Calculated properties

compound, symmetry, method, formation energy [eV per atom], expt.
IrPt2Zn8, Immm, r2SCAN, -0.39, -
Ni3Cu4, I4/mmm, r2SCAN, 0.03, -
SrGa₃(BO₃)₄, #155, r2SCAN, -2.39, -
Cs₅PdO₂Se, #123, r2SCAN+rVV10, -1.14, -
Heusler Co₂TiGe, -, r2SCAN, -0.50, "formation enthalpy = -237 kJ/mol (give or take 0.039, at 298 K, by direct synthesis calorimetry)"
BaSeS, #66, r2SCAN+rVV10, -1.58, -
V₄Rh₅Cu intermetallic, #123, r2SCAN, -0.34, -
Ca₃RuN₃ (calcium ruthenium nitride), #63, r2SCAN, -0.87, -
LiHgAs (lithium mercury arsenide), #70, r2SCAN, -0.39, -
ScTi₂N (scandium titanium nitride), #65, r2SCAN, -1.02, -
tungsten aluminium boride MAB phase, -, r2SCAN, -0.33, -
RhPd₂Pt intermetallic, #123, r2SCAN, 0.04, -
Na₂AgZrF₈ (sodium silver zirconium fluoride), #65, r2SCAN, -3.01, -
Y₂Ni₄Zn₅ intermetallic, #69, r2SCAN, -0.34, -
LaScZn10, Pmmm, r2SCAN, -0.29, -
KNa₂ScBr₆ (potassium sodium scandium bromide), #146, r2SCAN+rVV10, -1.88, -
RbHgPuCl6, P-31c, r2SCAN+U, -1.83, -
GdYO₂Br₂, #99, r2SCAN+rVV10, -3.24, -
DyFe6Sn6, Cmcm, r2SCAN, -0.08, -
Ni₅CoS₈ (nickel cobalt sulfide), #216, r2SCAN, -0.49, -
Sc₄Ir₃Pt intermetallic, #123, r2SCAN, -1.16, -
NiGa3, Cmcm, r2SCAN, -0.20, -
Hf₄TiIn₃ intermetallic, #123, r2SCAN, -0.19, -
ZrTiSbP, P-3m1, r2SCAN, -1.14, -
TaCo2Cu, I4/mmm, r2SCAN, -0.07, -
Li₄RhCuSn₂ intermetallic, #115, r2SCAN, -0.41, -
Pa₂O₅H₂, #65, r2SCAN, -2.92, -
ZrSnSi2O7, C2, r2SCAN, -2.85, -
Nb₆AuAl intermetallic, #200, r2SCAN, -0.18, -
Y₄PdO₇ (yttrium palladium oxide), #2, r2SCAN, -3.31, -
La₂PdAu intermetallic, #38, r2SCAN, -0.86, -
NaPaCl₅ (sodium protactinium chloride), #15, r2SCAN+rVV10, -2.18, -